First-principles data

compound & symmetry & system & method & remark & result & experimental value \\
\hline
SnGe$_{7}$Si$_{4}$ & #156 & - & PET-MAD-S 1.6 (machine-learned potential) & - & volume 22.9 Å³ per atom & - \\
IrBiTe & #29 & - & DFT (PBEsol) & doubtful: two programs disagree under PBEsol & electron effective mass 2.39 electron masses & - \\
β-rubidium silanide & - & - & PET-OMAD-S (machine-learned potential) & - & volume 17.0 Å³ per atom & - \\
Hf$_{2}$SiGeO$_{8}$ & #119 & - & r²SCAN+D3(BJ) & - & volume 11.1 Å³ per atom & - \\
Cd3Hg2Zn3S8 & P3m1 & at 4.5 GPa & r2SCAN meta-GGA & - & calculated band gap 1.07 eV & - \\
InAlN2 & P3m1 & -1.6% uniaxial strain along [1-100] & DFT (PBEsol) & - & energy relative to the unstrained cell 2.201 meV/atom; uniaxial stress, positive in tension -3.286 GPa & - \\
KBrCl2 & P63/mmc & - & GW (G0W0@r²SCAN) & - & calculated band gap 5.85 eV & - \\
NaZr$_{2}$BiTe$_{2}$ & #166 & at 3 GPa & HSE06 hybrid DFT & - & lowest optical phonon at the zone centre (negative if imaginary) 78.48 cm⁻¹ & - \\
SrPbCu$_{2}$P$_{2}$ & #164 & - & DFT (PBEsol) & - & calculated band gap 0.00 eV & - \\
TiMoS3Te & P3m1 & at 4 GPa & HSEsol & - & magnetic moment 0.15 μB per atom & - \\
TaPt$_{5}$ & #12 & - & EAM (force field) & - & volume 15.5 Å³ per atom & - \\
GeSi5 & I-4m2 & at 3 GPa & HSE06 hybrid DFT & - & calculated band gap 1.08 eV & - \\
Co3PtSi4 & R3 & - & r2SCAN meta-GGA & - & formation energy -0.40 eV per atom & - \\
Zn2GeTe4 & I-42m & +1.5% uniaxial strain along [100] & MACE-MPA-0+D3(BJ) (machine-learned potential) & - & lowest optical phonon at the zone centre (negative if imaginary) 51.84 cm⁻¹ & - \\
TiMoSi2C4 & P3m1 & - & vdW-DF2 & - & lowest optical phonon at the zone centre (negative if imaginary) 103.6 cm⁻¹ & - \\
chalcopyrite CuBSe$_{2}$ & - & - & PBE0 & - & calculated band gap 3.09 eV & - \\
MgZnGe & #216 & - & LDA (VWN) & - & calculated band gap 0.00 eV & - \\
Fe4PdPt3 & I4/mmm & - & PBEsol+SOC & - & calculated band gap 0.00 eV & - \\
chalcopyrite cadmium germanium phosphide & #122 & - & rev-vdW-DF2 & without LO-TO splitting & highest zone-center phonon 359 cm⁻¹ & - \\
Ga$_{2}$Al$_{2}$As$_{2}$PSb & #3 & - & HSE06 hybrid DFT & - & formation energy -0.45 eV per atom & - \\
TiSi$_{2}$C$_{3}$ & #119 & +0.75% uniaxial strain along [001] & DFT (PBEsol) & - & energy relative to the unstrained cell 0.440 meV/atom; uniaxial stress, positive in tension 1.845 GPa & - \\
A15 vanadium-gallium & #223 & -3% biaxial strain in the (001) plane & HSE06 hybrid DFT & - & lowest optical phonon at the zone centre (negative if imaginary) 78.14 cm⁻¹ & - \\
cotunnite hafnium oxide & #62 & +2.4% biaxial strain in the (001) plane & DFT (PBEsol) & without LO-TO splitting & highest zone-center phonon 680 cm⁻¹ & unstrained HfO2 (P21/c): highest zone-centre phonon 773 cm⁻¹ (Raman scattering) \\
K2TiTeO6 & Fm-3m & on the lattice of K2HfTeO6 & r²SCAN+D3(BJ) & without LO-TO splitting & highest zone-center phonon 734 cm⁻¹ & - \\
Y$_{4}$SiSeS$_{2}$ & #10 & - & HSE06 hybrid DFT & - & density of states within about 0.2 eV of the Fermi level 0.277 states/eV per atom & - \\
Rb4GaI5 & I4 & - & MACE-MPA-0 (machine-learned potential) & - & shear modulus (Hill average) 4.36 GPa; Young's modulus (Hill average) 11.39 GPa; elastic constant C11 20.12 GPa; elastic constant C12 5.75 GPa; elastic constant C13 4.04 GPa; elastic constant C33 19.90 GPa & - \\
Ca$_{3}$Zn$_{3}$BiAs$_{2}$H$_{3}$ & #146 & - & r2SCAN meta-GGA & - & electron effective mass 0.30 electron masses & - \\
MgCdHg$_{2}$S$_{4}$ & #6 & - & DFT (PBEsol) & without LO-TO splitting & highest zone-center phonon 337 cm⁻¹ & - \\
NbAl & P213 & - & DFT (PBEsol) & - & density of states within about 0.2 eV of the Fermi level 0.840 states/eV per atom & - \\
ScInGaAl3P6 & P3 & - & r2SCAN meta-GGA & - & volume 22.2 Å³ per atom & - \\
Tl$_{2}$ZrF$_{6}$ & #164 & at 7.5 GPa & SOGGA & without LO-TO splitting & highest zone-center phonon 594 cm⁻¹ & - \\
FeAu$_{3}$ & #139 & - & PBEsol+SOC & - & magnetic moment 0.80 μB per atom & FeAu3 (alloy, Fm-3m): saturation moment per atom 0.725 μB \\